formula  symmetry  system  method  remark  result  experimental value
zinc-blende ZnO  -  -  PBE  -  harmonic average of the effective mass of holes over crystal directions 0.338 m_0  ZnO (wurtzite, P63mc): hole mass = 0.59 m_e
tetragonal Al2 As1 Ga1 P2  I-4m2  -  BLYP+D3  -  harmonic average of the effective mass of holes over crystal directions 0.251 m_0; polycrystalline shear modulus in the Voigt-Reuss-Hill approximation 47.49 GPa; Young's modulus (Voigt–Reuss–Hill average) 116.9 GPa; C11 144.3 GPa; C12 20.87 GPa  -
trigonal Al1 Ga2 N3  P3m1  -  TPSS  -  harmonic average of the effective mass of holes over crystal directions 0.437 m_0  -
cadmium(II) telluride (CdTe)  -  (110) in-plane biaxial strain of -1.5%, no out-of-plane cell relaxation  PBE  -  harmonic average of the effective mass of holes over crystal directions 0.163 m_0  unstrained CdTe (F-43m): hole mass = 0.72 m_e
zircon-type calcium chromate(VI)  -  -  r2SCAN  -  harmonic average of the effective mass of holes over crystal directions 4.735 m_0  -
NaTaN2  R-3m  -  PW91+SOC  doubtful  harmonic average of the effective mass of holes over crystal directions 0.340 m_0  -
trigonal Ga1 N3 Sc1 Y1  P3m1  -  LDA  -  harmonic average of the effective mass of holes over crystal directions 0.650 m_0  -
BeTe  F-43m  +0.5% uniaxial strain along [111]  PBE+SOC  -  harmonic average of the effective mass of holes over crystal directions 0.260 m_0  -
cubic Cd1 Mg3 Se4  P-43m  -  rev-vdW-DF2  -  harmonic average of the effective mass of holes over crystal directions 0.381 m_0  -
tetragonal bismuth oxyselenide (Bi2O2Se)  I4/mmm  -  PW91  -  harmonic average of the effective mass of holes over crystal directions 0.490 m_0  hole mass = 0.3 m_e (single crystal, transverse, ARPES)
Cs3KI4  Pm-3m  -  PBEsol+D3  -  harmonic average of the effective mass of holes over crystal directions 1.024 m_0  -
sphalerite-type cadmium(II) selenide  -  biaxial ε∥ = +0.8%, (111) plane  PBEsol  -  harmonic average of the effective mass of holes over crystal directions 0.142 m_0; E_strained − E_unstrained 0.769 meV per atom; mean in-plane stress (negative in compression) 0.676 GPa  unstrained CdSe (P63mc): hole mass = 0.6 m_e
antifluorite Li2Se  Fm-3m  -0.8% uniaxial strain along [001]  r2SCAN  -  harmonic average of the effective mass of holes over crystal directions 0.617 m_0; E_strained − E_unstrained 0.239 meV per atom; uniaxial stress (tension positive) -0.506 GPa  -
zinc-blende GaAs  F-43m  -  PBE+D3(BJ)  -  harmonic average of the effective mass of holes over crystal directions 0.065 m_0  hole mass = 0.47 m_e
tetragonal scandium orthotantalate (ScTaO4)  I-4m2  -  PBEsol  -  harmonic average of the effective mass of holes over crystal directions 1.758 m_0; polycrystalline shear modulus in the Voigt-Reuss-Hill approximation 55.65 GPa; Young's modulus (Voigt–Reuss–Hill average) 151.1 GPa; C11 399.3 GPa; C12 102.1 GPa  -
antifluorite Rb2Se  Fm-3m  -1.5% biaxial strain in the (001) plane  LDA  doubtful  harmonic average of the effective mass of holes over crystal directions 2.148 m_0  -
rhombohedral In1 N2 Sc1  R3m  -  SCAN  -  harmonic average of the effective mass of holes over crystal directions 0.914 m_0  -
InAlP2  P-4m2  +0.8% biaxial strain in the (100) plane  GLLB-SC  -  harmonic average of the effective mass of holes over crystal directions 0.298 m_0  -
cubic boron monoarsenide  -  +3% [111] uniaxial strain  GFN1-xTB (tight binding)  -  harmonic average of the effective mass of holes over crystal directions 0.213 m_0; E_strained − E_unstrained 12.12 meV per atom; uniaxial stress (tension positive) 9.681 GPa  -
rock-salt barium monotelluride  Fm-3m  biaxial ε∥ = -1%, (110) plane  WC  -  harmonic average of the effective mass of holes over crystal directions 0.365 m_0  -
antifluorite sodium monosulfide  Fm-3m  -  r2SCAN  doubtful  harmonic average of the effective mass of holes over crystal directions 1.105 m_0  -
ScAlN2  R-3m  +1.6% biaxial strain in the (0001) plane  PBEsol  -  harmonic average of the effective mass of holes over crystal directions 0.474 m_0; E_strained − E_unstrained 8.288 meV per atom; mean in-plane stress (negative in compression) 8.509 GPa  -
tetragonal Cd1 S2 Zn1  P-4m2  -  BLYP  -  harmonic average of the effective mass of holes over crystal directions 0.315 m_0  -
calcite lutetium orthoborate  R-3c  -  r2SCAN  -  harmonic average of the effective mass of holes over crystal directions 1.315 m_0  -